First-principles data

Q: What does PET-MAD-S 1.6 (machine-learned potential) give for BeCdSe4Ti in I-4, no. 82?
A: The bulk modulus K is 34 GPa.

Task: estimate the r2SCAN result for AsBi2In8P3 in Pm, no. 6.
Answer: electronic DOS in a window of about ±0.4 eV centered on the Fermi energy 0.338 states/eV per atom

Q: What does PBEsol give for Co2NiGe3 in P4/mmm?
A: The formation energy is -0.11 eV/atom.

Task: estimate the MACE-MPA-0 (machine-learned potential) result for Fe2NNiPt in P4/mmm, no. 123.
Answer: G_VRH 76.86 GPa, isotropic Young's modulus in the Voigt–Reuss–Hill (VRH) scheme 198.9 GPa, elastic stiffness coefficient c11 245.8 GPa, elastic stiffness coefficient c12 95.82 GPa, elastic stiffness coefficient c13 117.9 GPa and elastic stiffness coefficient c33 306.4 GPa

Task: estimate the SevenNet-l3i5 (machine-learned potential) result for CoCuIn2Ni2 in P3m1, no. 156.
Answer: atomic volume 14.1 Å3/atom

Q: What does r2SCAN give for NiPt in Amm2 (+1% uniaxial strain along [001])?
A: The largest Pt–ligand distance in the first coordination shell is 2.836 Å and the average Poisson strain is -0.381 %.

Q: What does HSE06 give for Cd2Zn3Ga3 in R32 (+3% biaxial strain in the (0001) plane)?
A: The atomic volume is 18.5 Å3/atom.

Task: estimate the SevenNet-l3i5 (machine-learned potential) result for U2NiZnSn2 in P-6m2 (+1% biaxial strain in the (0001) plane).
Answer: atomic volume 20.4 Å3/atom

Task: estimate the PBEsol+SOC result for ReCl6 (rhenium hexachloride) in P-31m, no. 162 (under biaxial strain of +1% in the (0001) plane).
Answer: theoretical VBM–CBM gap 0.00 eV

Q: What does PET-MAD-S 1.6 (machine-learned potential) give for Al5As8Ga3 in Cm, no. 8 (Cm-ordered, unlike-pair fraction 58%)?
A: The atomic volume is 22.9 Å3/atom.

Task: estimate the PBEsol result for O2PbV in R-3m, no. 166.
Answer: magnetic moment 0.44 Bohr magnetons per atom

Q: What does PBEsol give for Mn3PdPt2 in P3m1, no. 156 (remark: not the ground state)?
A: The transverse wave speed cT in a polycrystalline solid is 2.392 km s⁻¹ and the ΘD (elastic) is 331.3 K.

Q: What does M05 give for high-temperature barium metasilicate?
A: The theoretical VBM–CBM gap is 7.57 eV.

Q: What does PBEsol give for RuSn8 in P-62m, no. 189 (remark: without LO-TO splitting)?
A: The highest Γ-point phonon frequency is 189 cm-1.

Task: estimate the PET-MAD-S 1.6 (machine-learned potential) result for AlB4N5 in I-4, no. 82 (+3% [001] uniaxial strain).
Answer: atomic volume 6.8 Å3/atom

Task: estimate the HSE06+D3 result for hcp argon in P63/mmc, no. 194 (at p = 2 GPa).
Answer: ΔV/V0 -27.24 %

Task: estimate the r2SCAN result for Fe3Si in Fm-3m (-1.5% uniaxial strain along [111]).
Answer: electronic DOS in a window of about ±0.2 eV centered on the Fermi energy 0.709 states/eV per atom, ⟨vF⟩ 4.083 10⁵ m/s, spin polarization near EF -39.79 % and highest spin magnetic moment among all atomic sites 2.649 μ_B
Experiment gives unstrained Fe3Si (Fm-3m) an ordered moment of 1.2 μB (for Fe).

Q: What does PBEsol give for AgCu2 in I4/mmm, no. 139 (at the lattice parameters of Pd2Ag)?
A: The mean nearest-neighbor separation is 2.654 Å and the average Cu-site bond length (12 nearest neighbors) is 2.749 Å.

Q: What does r2SCAN give for Cd4CsKNa2P4 in I4mm, no. 107?
A: The formation energy is -0.40 eV/atom.

Task: estimate the r2SCAN result for AlAs2In in P3m1, no. 156.
Answer: lowest zone-center optical phonon frequency (negative if imaginary) 57.88 cm-1

Task: estimate the r²SCAN+rVV10 result for I6In2Zr in R-3, no. 148.
Answer: average electron effective mass 1.47 mₑ

Task: estimate the r2SCAN result for Ti5Co3 in P4/mmm.
Answer: magnetic moment 0.24 Bohr magnetons per atom

Q: What does HSE06 give for Al8AsN4P3 in Cm, no. 8 (+0.75% [010] uniaxial strain)?
A: The theoretical VBM–CBM gap is 0.78 eV.

Task: estimate the PET-MAD-S 1.6 (machine-learned potential) result for HfAg3 in P4/nmm.
Answer: elastic stiffness coefficient c44 58.61 GPa, isotropic Poisson ratio (VRH) 0.346, speed of sound (longitudinal, polycrystalline) 3.408 km s⁻¹, transverse wave speed cT in a polycrystalline solid 1.653 km s⁻¹ and ΘD (elastic) 209.0 K

Q: What does PBEsol give for Co6Si6Zr in P6/mmm, no. 191 (strained +1.12% in shear between [1-100] and [0001])?
A: The electronic DOS in a window of about ±0.4 eV centered on the Fermi energy is 0.642 states/eV per atom, the energy relative to the unstrained structure is 0.586 meV/atom and the σ_shear is 1.433 GPa.

Q: What does PET-OMAD-S (machine-learned potential) give for Be2Zn3S4Te in R3m?
A: The bulk modulus K is 74 GPa.

Q: What does SOGGA give for P6V5 in Cmmm, no. 65?
A: The magnetic moment is 0.09 Bohr magnetons per atom.

Task: estimate the AM05 result for HgIn4P4Te in R3m (remark: doubtful: it includes the strain energy of another functional's geometry).
Answer: formation energy -0.18 eV/atom

Q: What does r2SCAN give for Fe3MnNi12 in P4/mmm, no. 123?
A: The magnetic moment is 1.35 Bohr magnetons per atom.

Task: estimate the HSE06+D3 result for Ga7InS3Se5 in P3m1, no. 156 (at p = 4.5 GPa).
Answer: theoretical VBM–CBM gap 1.57 eV

Task: estimate the PBEsol result for HfTe2 in P-3m1 (remark: without LO-TO splitting).
Answer: highest Γ-point phonon frequency 183 cm-1

Task: estimate the PBEsol result for InN2Zr in P4/mmm, no. 123 (at the lattice parameters of YZrN2).
Answer: elastic stiffness coefficient c13 118.6 GPa, elastic stiffness coefficient c33 299.9 GPa, elastic stiffness coefficient c44 43.08 GPa, isotropic Poisson ratio (VRH) 0.318, speed of sound (longitudinal, polycrystalline) 5.934 km s⁻¹ and transverse wave speed cT in a polycrystalline solid 3.063 km s⁻¹